Computed values

When ZnO is calculated with PET-OMat-S (machine-learned potential) (remark: without LO-TO splitting), the highest Γ-point phonon frequency is 512 cm-1. Experimentally, it has a highest zone-centre phonon of 552 cm⁻¹ (the silent B1 mode, at 10 K, by inelastic neutron scattering, on a single crystal).
We ran MACE-MPA-0 (machine-learned potential) on Y<sub>2</sub>ScAlO<sub>6</sub> in P-6m2 (+1% biaxial strain in the (0001) plane) (remark: without LO-TO splitting) and found that its highest Γ-point phonon frequency is 827 cm-1.
When B1 HfN (at 3 GPa) is calculated with PBEsol (remark: without LO-TO splitting), the highest Γ-point phonon frequency is 514 cm-1.
When AlGa<sub>3</sub>P<sub>4</sub> in P-43m (on the lattice of AlIn3P4) is calculated with r2SCAN (remark: without LO-TO splitting), the highest Γ-point phonon frequency is 339 cm-1.
We ran PBEsol on a sheet of PbI2 (remark: without LO-TO splitting) and found that its highest Γ-point phonon frequency is 123 cm-1.
When In<sub>5</sub>P<sub>4</sub>As in I-4 is calculated with PBE (remark: without LO-TO splitting), the highest Γ-point phonon frequency is 323 cm-1.
We ran PBE on GaAlAs<sub>2</sub> in P3m1 (remark: without LO-TO splitting) and found that its highest Γ-point phonon frequency is 346 cm-1.
We ran PET-MAD-S 1.6 (machine-learned potential) on ZrWSi<sub>4</sub> in F222 (remark: without LO-TO splitting) and found that its highest Γ-point phonon frequency is 443 cm-1.
We ran PET-OMAD-S+D3(BJ) (machine-learned potential) on 2H delafossite CuGaO<sub>2</sub> (+2% biaxial strain in the (0001) plane) (remark: without LO-TO splitting) and found that its highest Γ-point phonon frequency is 755 cm-1. When unstrained CuGaO2 (rhombohedral delafossite, R-3m) is measured, the highest zone-centre phonon is 729 cm⁻¹ (Raman spectroscopy).
We ran PBEsol on TiSiO4 in Cmmm (-0.75% biaxial strain in the (001) plane) (remark: without LO-TO splitting) and found that its highest Γ-point phonon frequency is 864 cm-1.
We ran Tersoff (force field) on SiGe in Ama2 (+0.8% uniaxial strain along [100]) (remark: without LO-TO splitting) and found that its highest Γ-point phonon frequency is 494 cm-1. In experiments on Si0.5Ge0.5 (diamond-type random alloy, Fd-3m), the highest zone-centre phonon is 490 cm⁻¹ (film, 300 K, Raman scattering).
We ran PET-OMat-S (machine-learned potential) on EuCo3Ag2 in P6/mmm (remark: without LO-TO splitting) and found that its highest Γ-point phonon frequency is 240 cm-1.
When Gd2Au2GaP in P-6m2 is calculated with SevenNet-0 (machine-learned potential) (remark: without LO-TO splitting), the highest Γ-point phonon frequency is 237 cm-1.
When Mg<sub>7</sub>SSe<sub>6</sub> in Imm2 is calculated with PBE+D3(BJ) (remark: without LO-TO splitting), the highest Γ-point phonon frequency is 366 cm-1.
We ran PBEsol on TiAlC<sub>2</sub> in P4/mmm (remark: without LO-TO splitting) and found that its highest Γ-point phonon frequency is 599 cm-1.
When BiCrO3 in R32 (-3% uniaxial strain along [0001], other dimensions held) is calculated with PBEsol (remark: without LO-TO splitting), the highest Γ-point phonon frequency is 624 cm-1.